First-principles data

We ran r²SCAN on intermetallic Hf$_4$IrCu (No. 123) and found that its imaginary dielectric function ε$_2$ (interband only) at 0.5 eV is 66, its imaginary dielectric function ε$_2$ (interband only) at 0.75 eV is 57, its imaginary dielectric function ε$_2$ (interband only) at 1 eV is 39, its imaginary dielectric function ε$_2$ (interband only) at 1.25 eV is 36, its imaginary dielectric function ε$_2$ (interband only) at 1.5 eV is 27 and its imaginary dielectric function ε$_2$ (interband only) at 2 eV is 17.
When Mn3CoAsP3 (Pm) is calculated with r²SCAN, the Drude plasma energy ħΩ_p is 1.84 eV, the root-mean-square Fermi velocity is 2.72 ×10⁵ m/s, the ρλ is 42.3 ×10⁻¹⁶ Ω m², the smallest principal plasma frequency is 0.91 eV, the ω$_p$,max is 2.70 eV and the ρλ product along the best axis is 20.3 ×10⁻¹⁶ Ω m².
When intermetallic Zr$_4$CoNiBi$_2$ (No. 6) is calculated with r²SCAN, the density of states at the Fermi level with spin-orbit coupling is 0.61 per eV per atom.
We ran r²SCAN on intermetallic CrMnBeAl (No. 216) and found that its volume is 12.0 Å3/atom.
When V5Sb4 (I4/m) is calculated with r²SCAN, the spontaneous magnetization is 0.36 T and the spin polarization P at the Fermi energy is 17 %.
We ran r2SCAN+rVV10 on the barium palladium platinum antimonide BaPdPtSb$_2$ (No. 139) and found that its elastic modulus c$_{11}$ is 123 GPa, its elastic modulus c$_{12}$ is 65.9 GPa, its elastic modulus c$_{13}$ is 69.3 GPa, its elastic modulus c$_{33}$ is 148 GPa, its elastic modulus c$_{44}$ is 40.7 GPa and its elastic modulus c$_{66}$ is 37.9 GPa.
We ran r2SCAN+rVV10 on C5H6CdCl3N3O2 (C2/c) and found that its volume is 12.9 Å3/atom. When C5H6CdCl3N3O2 (C2/c) is measured, the volume is 13.59 Å³/atom (150 K, diffraction).
We ran r²SCAN on intermetallic Ca$_8$Pt$_2$Cu (No. 8) and found that its elastic modulus c$_{11}$ is 55.5 GPa, its elastic modulus c$_{12}$ is 19.6 GPa, its elastic modulus c$_{13}$ is 18.5 GPa, its elastic modulus c$_{22}$ is 56.2 GPa, its elastic modulus c$_{23}$ is 20.5 GPa and its elastic modulus c$_{33}$ is 40.0 GPa.
We ran r2SCAN+U on Ba2MnSi2O7 (P-421m) and found that its zz component of the Ba electric-field-gradient tensor in its principal axis system is -8.20 ×10²¹ V/m², its quadrupole asymmetry parameter for barium is 0.54, its absolute value of eQV_zz/h at the barium nucleus is 46.8 MHz, its maximum barium nuclear quadrupole resonance (NQR) frequency is 24.5 MHz, its zz component of the Mn electric-field-gradient tensor in its principal axis system is 5.93 ×10²¹ V/m² and its quadrupole asymmetry parameter for manganese is 0.00.
When the bismuth gallium aluminum selenide BiGaAlSe$_4$ (No. 126) is calculated with r2SCAN+rVV10, the valence-band separation E$_{v1}$ − E$_{v2}$ is 0.00 eV.
When C$_{16}$H$_{32}$Co$_3$N$_6$O$_{16}$S$_2$ (No. 2) is calculated with r2SCAN+rVV10, the electron DOS mass m$_{de}$ is 24 m₀, the electron effective density of states (Nc) at room temperature is 2.9e+21 cm^-3, the energy separation to the next conduction band of the same spin is 0.00 eV, the valence band DOS mass is 17 m₀, the valence band effective density of states N$_v$ at room temperature is 1.8e+21 cm^-3 and the energy separation to the next valence band of the same spin is 0.01 eV.
When the cesium rubidium gallium chloride CsRbGa$_2$Cl$_8$ (No. 148) is calculated with r2SCAN+rVV10, the absolute value of eQV_zz/h at the rubidium nucleus is 1.71 MHz, the maximum rubidium nuclear quadrupole resonance (NQR) frequency is 0.856 MHz, the zz component of the Ga electric-field-gradient tensor in its principal axis system is -0.45 ×10²¹ V/m², the quadrupole asymmetry parameter for gallium is 0.00, the absolute value of eQV_zz/h at the gallium nucleus is 1.87 MHz and the maximum gallium nuclear quadrupole resonance (NQR) frequency is 0.936 MHz.
We ran r²SCAN on the calcium scandium selenide CaSc$_2$Se$_4$ (No. 63) and found that its conduction-band effective mass along a is 0.33 m₀, its electron effective mass along b is 0.99 m₀ and its electron effective mass m$_e$* along the c direction is 1.6 m₀.
When Gd2NBr3 (P-1) is calculated with r2SCAN+rVV10, the hole effective mass along [101] is 1.0 m₀ and the m$_h$* (7° from b*) is 24 m₀.
When the cesium erbium tin iodide CsErSnI$_6$ (No. 149) is calculated with r2SCAN+rVV10, the electron DOS mass m$_{de}$ is 2.6 m₀, the electron effective density of states (Nc) at room temperature is 1.1e+20 cm^-3, the energy of the next conduction band above the lowest one is 0.18 eV, the hole effective mass is 4.5 m₀, the valence band DOS mass is 4.7 m₀ and the valence band effective density of states N$_v$ at room temperature is 2.6e+20 cm^-3.
We ran r2SCAN+rVV10 on the barium strontium magnesium phosphide BaSrMgP$_2$ (No. 36) and found that its elastic modulus c$_{44}$ is 23.6 GPa, its elastic modulus c$_{55}$ is 34.6 GPa and its elastic modulus c$_{66}$ is 27.8 GPa.